Calculations on BaSb3 (P21/c) with PET-MAD-S 1.6 (machine-learned potential) yield a volume of 37 Å³/atom.
With DFT-PBEsol, we obtain for GdF3 (P63/m) a volume of 14 Å³/atom.
With DFT-PBEsol, we obtain for Au8Ba2Bi3Sb (Pm) a volume of 24 Å³/atom.
With MACE-MPA-0 (machine-learned potential), we obtain for CdTiSi2O7 (C2) a volume of 12 Å³/atom.
Calculations on V3ReS6Se2 (Imm2) with rVV10 yield a volume of 19 Å³/atom.
Calculations on Pd2AuIn (P4/mmm) with DFT-PBEsol yield a volume of 16 Å³/atom.
Calculations on NbP2 (P6/mmm) with MS2 yield a volume of 15 Å³/atom.
Calculations on Mn4GaC2As (P-6m2) (non-spin-polarized) with DFT-PBEsol yield a volume of 11 Å³/atom.
Calculations on In3Ga3Sb5As (Pm) with r2SCAN+D3(BJ) yield a volume of 32 Å³/atom.
With MACE-MPA-0 (machine-learned potential), we obtain for Ba4Zr3O10 (I4/mmm) a volume of 16 Å³/atom.
Calculations on perovskite BiInO3 (Pna21) (-0.8% [010] uniaxial strain) with DFT-PBEsol yield a volume of 14 Å³/atom. In the lab, unstrained BiInO3 (Pna21) shows a volume of 13.99 Å³/atom (diffraction).
With HSE06+D3, we obtain for C2N2S3 (Pnma) (pressure: 8 GPa) a volume of 14 Å³/atom. In the lab, C2N2S3 (Pnma) at ambient pressure shows a volume of 20.20 Å³/atom (diffraction).